DFT results

Task: estimate the r2SCAN + spin-orbit coupling result for tetragonal MgZrPt₂Sb₂ (No. 122) (remark: The undoped crystal's own electrons and holes change the coefficient by 10 μV/K or more up to 10¹⁹ per cm³ at 600 K and up to 10¹⁹ at 900 K, and the second set's often at heavier doping and lower temperature too. Those values hang on the gap, and on giving electrons and holes the same relaxation time. HSE06 gives these bands a gap of 0.46 eV).
Answer: ni at 300 K 2.5e+16 cm⁻³, ni at 600 K 1e+18 cm⁻³ and ni at 900 K 6.3e+18 cm⁻³

Task: estimate the r2SCAN result for Lu2Ti2O7 (C2/m).
Answer: Fröhlich polaron coupling constant for holes 3.09, polaron binding energy for holes 242 meV, hole polaron effective mass 3.3 m0 and ⟨ħω_LO⟩ 75 meV

Task: estimate the r2SCAN+rVV10 result for ZrP2S6 (Fdd2).
Answer: phonon cutoff frequency 619 cm^-1

Task: estimate the r2SCAN+rVV10 result for orthorhombic ScAlSe₃ (No. 62).
Answer: rms displacement of Se along the a axis at 298 K 0.110 Å, square root of the b-axis mean-square displacement of Se at 298 K 0.098 Å and 298 K rms displacement ⟨u_c²⟩^(1/2) of selenium atoms 0.109 Å

Q: What does r2SCAN give for Ag2SiS3 (Cmc21)?
A: The refractive index na (E ∥ a) is 2.445, the n (E ∥ b) is 2.494 and the n (E ∥ c) is 2.517.

Q: What does r2SCAN + spin-orbit coupling give for CuMgInTe3 (Cm) (remark: The undoped crystal's own electrons and holes change the coefficient by 10 μV/K or more up to 10¹⁸ per cm³ at 900 K, and the second set's often at heavier doping and lower temperature too. Those values hang on the gap, and on giving electrons and holes the same relaxation time. r2SCAN usually makes a gap too narrow. HSE06 gives these bands a gap of 1.24 eV)?
A: The σ/τ at zero doping and T = 600 K is 0.0019 ×10¹⁸ per Ω m s and the σ/τ at zero doping and T = 900 K is 0.048 ×10¹⁸ per Ω m s.

Q: What does HSE06 give for the N 1s core level of cubic silicon dicarbodiimide (No. 224)?
A: The core-level binding energy referenced to the VBM is 396.30 eV.

Q: What does r2SCAN give for monoclinic La₃AlCrS₇ (No. 4)?
A: The first moment of the normalized lanthanum partial phonon density of states is 104 cm^-1, the first moment of the normalized aluminum partial phonon density of states is 338 cm^-1, the first moment of the normalized chromium partial phonon density of states is 169 cm^-1 and the first moment of the normalized sulfur partial phonon density of states is 226 cm^-1.

Q: What does r2SCAN+rVV10 and r2SCAN give for trigonal SrSn₂Te₃ (No. 164)?
A: The ⟨ħω_LO⟩ is 15 meV.

Task: estimate the r2SCAN+rVV10 and r2SCAN result for AgGaSnTe4 (I-4).
Answer: ⟨ħω_LO⟩ 18 meV

Task: estimate the r2SCAN+U result for perovskite HoVO₃ (at a temperature of 600 K).
Answer: median mean free path (MFP) of heat-conducting phonons 21 nm, median group velocity of heat-carrying phonons 2.9 km s⁻¹ and median lifetime of heat-carrying phonons 7.0 ps

Q: What does r2SCAN give for Cu2IrO5 (C2/c)?
A: The rms displacement of Cu along the a axis at 298 K is 0.073 Å, the square root of the b-axis mean-square displacement of Cu at 298 K is 0.073 Å, the 298 K rms displacement ⟨u_c²⟩^(1/2) of copper atoms is 0.073 Å, the rms displacement of Ir along the a axis at 298 K is 0.065 Å, the square root of the b-axis mean-square displacement of Ir at 298 K is 0.057 Å and the 298 K rms displacement ⟨u_c²⟩^(1/2) of iridium atoms is 0.056 Å.

Task: estimate the r2SCAN result for orthorhombic BaFe₂OS₂ (No. 59).
Answer: rms displacement of Ba along the a axis at 298 K 0.085 Å, square root of the b-axis mean-square displacement of Ba at 298 K 0.105 Å, 298 K rms displacement ⟨u_c²⟩^(1/2) of barium atoms 0.110 Å, rms displacement of Fe along the a axis at 298 K 0.095 Å, square root of the b-axis mean-square displacement of Fe at 298 K 0.102 Å and 298 K rms displacement ⟨u_c²⟩^(1/2) of iron atoms 0.109 Å

Q: What does r2SCAN+rVV10 give for monoclinic C₄H₁₄CdCl₂N₂O₅S (No. 4)?
A: The average volume per atom is 9.8 Å^3/atom.
In the lab, it shows a volume of 10.19 Å³/atom (293 K, diffraction).

Q: What does r2SCAN give for tetragonal OsAl₂ (No. 139)?
A: The ⟨ħω_LO⟩ is 45 meV.

Q: What does r2SCAN+rVV10 give for rhombohedral V₂Mo₂O₁₁ (No. 166)?
A: The average volume per atom is 13.7 Å^3/atom.